DFT results

| Crystal | Symmetry | System | experiment | Method | Result |
|---|---|---|---|---|---|
| Al₂₄AgTi₇ | P4/mmm | compare: mixture | - | DFT-LDA | DFT-LDA atomic volume 15.23 Å^3/atom; E_f (LDA) -0.354 eV/atom |
| tetragonal BiOI | - | - | - | HSE06+D3 | net spin moment 0.00 μB/atom |
| Cd₂SrP₂ | P-3m1 | - | band gap = 1.29 eV (a direct gap, at 298 K, by photoluminescence, on a powder) | HSE06 hybrid DFT | theoretical band gap 1.54 eV |
| PdMgSm₂O₆ | P2₁/c | - | - | r2SCAN meta-GGA | E_f -2.71 eV/atom |
| Co₈Mn₃Si₅ | Pm-3m | (210) slab | - | r2SCAN meta-GGA | surface energy per unit area 2.51 J/m^2 |
| In₄Se₃S₂ | P2₁/m | - | - | HSEsol | mean atomic volume 26.2 Å^3/atom |
| Al₆ZnPt₄Ca₃ | Immm | - | - | r2SCAN meta-GGA | E_f -0.91 eV/atom |
| BiNaS₂ | R-3m | - | - | r2SCAN meta-GGA | E_f -0.88 eV/atom |